1. Fe3TeO8 (P2): r2SCAN+U average second-order on-site IFC of Fe atoms 251 N/m, average second-order on-site IFC of Te atoms 634 N/m, average second-order on-site IFC of O atoms 214 N/m
2. Mg₂Pd₃O₈ (C2/m): r2SCAN meta-GGA root-mean-square displacement of oxygen atoms along a at 298 K 0.082 Å, root-mean-square displacement of oxygen atoms along b at 298 K 0.072 Å, r.m.s. amplitude of thermal vibration of O along the c-axis at T = 298 K 0.078 Å
3. La₂MnN₃ (Immm): r2SCAN meta-GGA (remark: may be too low, without LO-TO splitting) phonon cut-off frequency ν_max 699 cm^-1
4. SrVO₃Cl (Pnma), 600 K: r2SCAN meta-GGA phonon frequency at which cumulative κ_lat reaches 50% of the total 141 cm^-1, phonon frequency at which cumulative κ_lat reaches 90% of the total 560 cm^-1
5. TeO3 (P6322), at 600 K: r2SCAN meta-GGA cubic-to-harmonic force ratio in percent at classical thermal displacements 18, percentage contribution of four-phonon processes to the scattering of heat-carrying phonons 4, coherences' conductivity κC as a percentage of total lattice thermal conductivity 2
6. Na3CoO2 (P42/mnm): r2SCAN meta-GGA one-dimensional rms displacement of Na atoms at 0 K 0.072 Å, one-dimensional rms displacement of Co atoms at 0 K 0.047 Å, one-dimensional rms displacement of O atoms at 0 K 0.064 Å
7. UFe₄Al₈ (I4/mmm): r2SCAN meta-GGA αa (300 K) 10.8 ×10⁻⁶ K⁻¹, axial thermal expansivity (1/b)(db/dT) at 300 K 10.8 ×10⁻⁶ K⁻¹, αc(300 K) 11.3 ×10⁻⁶ K⁻¹
8. chalcopyrite cadmium germanium phosphide (I4̄2d), 300 K: r2SCAN meta-GGA cubic-to-harmonic force ratio in percent at classical thermal displacements 17, percentage contribution of four-phonon processes to the scattering of heat-carrying phonons 11, coherences' conductivity κC as a percentage of total lattice thermal conductivity 1
9. AlAsTe (Pca2₁): r2SCAN meta-GGA root-mean-square displacement of aluminum atoms along a at 298 K 0.097 Å, root-mean-square displacement of aluminum atoms along b at 298 K 0.101 Å, r.m.s. amplitude of thermal vibration of Al along the c-axis at T = 298 K 0.095 Å, root-mean-square displacement of arsenic atoms along a at 298 K 0.081 Å, root-mean-square displacement of arsenic atoms along b at 298 K 0.086 Å, r.m.s. amplitude of thermal vibration of As along the c-axis at T = 298 K 0.080 Å
10. Na₅WO₄N (Cmc2₁): r2SCAN meta-GGA max. thickness-shear k² 1.0 %, maximum effective transverse piezoelectric coefficient e31,f 0.28 C m⁻², highest figure of merit for piezoelectric energy harvesting 0.82 GPa
11. CsLuCdTe₃ (Cmcm): r2SCAN+rVV10 volume 36.1 Å³/atom; vs measured: volume = 36.40 Å³/atom (293 K, diffraction)
12. Ag3BiTe4 (C2/m): r2SCAN+rVV10 nearest-neighbour Ag–Te distance 2.76 Å, nearest-neighbour Bi–Te distance 3.08 Å
13. Na2LiAlF6 (P21/c): r2SCAN meta-GGA average second-order on-site IFC of Na atoms 53 N/m, average second-order on-site IFC of Li atoms 52 N/m, average second-order on-site IFC of Al atoms 416 N/m, average second-order on-site IFC of F atoms 133 N/m
14. CoAlCr₄S₈ (F4̄3m): r2SCAN meta-GGA average phonon frequency of the Co atoms 165 cm^-1, average phonon frequency of the Al atoms 319 cm^-1, average phonon frequency of the Cr atoms 234 cm^-1, average phonon frequency of the S atoms 277 cm^-1
15. Li₄RhH₄ (I4/m): r2SCAN meta-GGA plasma energy ħω_p 4.0 eV, root mean square electron velocity on the Fermi surface 0.66 ×10⁶ m/s, D(EF) including both spins 0.13 per eV per atom, electron–phonon coupling constant λ 0.32, transport e-ph coupling strength (λtr) 0.34, energy below which phonons contribute 50% of the transport coupling constant λtr 43 meV
16. Ca(AsF₆)₂ (calcium hexafluoroarsenate) (P4̄m2): r2SCAN+rVV10 (remark: has imaginary modes; without LO-TO splitting) highest optical phonon frequency at Γ 770 cm^-1
17. TiTaO₄ (I4₁md): PBEsol+U max. thickness-shear k² 0.2 %, maximum effective transverse piezoelectric coefficient e31,f 0.26 C m⁻², highest figure of merit for piezoelectric energy harvesting 0.2 GPa
18. RbSc(SeO₃)₂ (P6₃mc): r2SCAN meta-GGA (remark: signs depend on the cell's orientation) piezoelectric charge coefficient d15 25.2 pC/N, piezoelectric charge coefficient d31 -1.3 pC/N, piezoelectric charge coefficient d33 17.0 pC/N
19. K₂CoF₄ (potassium tetrafluorocobaltate(II)) (C2/m): r2SCAN+U and HSE06 strongest IR peak position 369 cm^-1, intensity of the strongest infrared line 268 km/mol, combined IR intensity of all vibrational modes 1274 km/mol, highest polar LO phonon frequency 513 cm^-1
20. NiTiO₃ (nickel titanate) (R3c): r2SCAN+U Ps 103 μC/cm2, ferroelectric switching barrier (upper bound) 272 meV atom⁻¹, upper limit on the intrinsic ferroelectric switching field Esw 70.6 MV/cm, energy difference ΔE (non-polar reference minus polar structure) 272 meV atom⁻¹
21. NaSi3BO8 (P-1), at 300 K: r2SCAN meta-GGA phonon thermal conductivity in the a direction inside one 100 nm grain 3.2 W m-1 K-1, κL along b in a single 100 nm grain 3.0 W m-1 K-1, phonon thermal conductivity in the c direction inside one 100 nm grain 3.0 W m-1 K-1
22. MgRuIrO₆ (P3̄1c): r2SCAN meta-GGA average phonon frequency of the Mg atoms 355 cm^-1, average phonon frequency of the Ru atoms 237 cm^-1, average phonon frequency of the Ir atoms 192 cm^-1, average phonon frequency of the O atoms 456 cm^-1
23. Sn₄SeS₃ (Pm): r2SCAN and r2SCAN+rVV10 clamped-ion dielectric permittivity ε(∞) 13.1, ionic part of the relative permittivity 15.5, optical refractive index 3.63, birefringence 0.258, below-gap reflectance 0.322, optical polarizability 38.7 Å³ per formula unit
24. FeBO₃ (iron borate) (Pnma), 300 K: r2SCAN+U cubic-to-harmonic force ratio in percent at classical thermal displacements 13, percentage contribution of four-phonon processes to the scattering of heat-carrying phonons 4, coherences' conductivity κC as a percentage of total lattice thermal conductivity 4